First-principles data

When a neutral vacancy on the chlorine sublattice (site 1 of 2) in KLaIn2Cl6 (R3, no. 146) (30-atom cell) is calculated with r²SCAN, the total spin magnetic moment of the cell is 1 μB and the largest on-site spin moment is 0.153 μB.
When a neutral Ti vacancy (14-fold site) in Ti6IrGe2 (P-62m) (27-atom cell) is calculated with PBEsol+DMFT, the largest paramagnetic-state d-shell local moment at long times is 0.220 μB and the instantaneous d-shell moment (maximum over sites) is 1.674 μB.
We ran PBEsol on AgCo4MnTe2Se6 (R3m, no. 160) and found that its theoretical bandgap is 0.00 eV.
We ran r2SCAN+D3(BJ)-ATM on yttrium at the hafnium position in HfNb3O6 (R-3, no. 148) (1 in 4) (remark: doubtful: the cell isn't fully relaxed) and found that its total spin magnetic moment of the cell is 0.969 μB and its largest on-site spin moment is 0.101 μB.
We ran LDA on Ga substituting for Si (site 4 of 6) in Si2CGe (Cm) (8.33% Ga) and found that its D(E) averaged from about 0.4 eV below to about 0.4 eV above EF is 0.130 states/eV per atom.
We ran vdW-DF on half-Heusler ZrNiGe(1 1 0) surface (8.2 Å film) and found that its IP is 3.45 eV.
We ran r2SCAN+rVV10 on sodium at the selenium position (site 2 of 2) in ε-indium monoselenide (P-6m2, no. 187) (1 in 16) (remark: doubtful: the moment doesn't fit the electron count, so bands are partly filled on this k-mesh) and found that its theoretical largest Eg near the Fermi energy is 0.404 eV and its theoretical energy gap between occupied and unoccupied states is 0.000 eV. Experiment gives undoped InSe (P-6m2) a band gap of 1.31 eV (4 K, near-band-edge photoluminescence peak).
When a neutral vacancy on the platinum sublattice (site 2 of 3) in a sheet of V2Pt3S3Se7 (30-atom cell) is calculated with r²SCAN, the total spin magnetic moment of the cell is 4 μB and the largest on-site spin moment is 1.191 μB.
We ran HSE06+D3(BJ) on arsenic at the sulfur position (site 1 of 2) in rhombohedral molybdenum disulphide (3.12% As) and found that its theoretical largest Eg near the Fermi energy is 1.029 eV and its theoretical energy gap between occupied and unoccupied states is 0.000 eV.
When Mg2Sc6CO (Fm-3m, no. 225) is calculated with vdW-DF2, the D(E) averaged from about 0.4 eV below to about 0.4 eV above EF is 0.938 states/eV per atom.
When the (0 0 1) facet of GeO2 (germania) (C2/m, no. 12) (10.5 Å film) is calculated with SCAN+rVV10, the E_vac − E_CBM is 5.51 eV.
We ran r²SCAN on Mn2AlB2 (manganese aluminum boride) (P4/mbm, no. 127) and found that its D(E) averaged from about 0.4 eV below to about 0.4 eV above EF is 0.360 states/eV per atom, its spin polarisation near the Fermi level is 56.39 % and its largest on-site spin moment is 0.582 μB. In experiments on Mn2AlB2 (Cmmm), the ordered moment is 0.71 μB (for Mn, 1.6 K, neutron powder diffraction).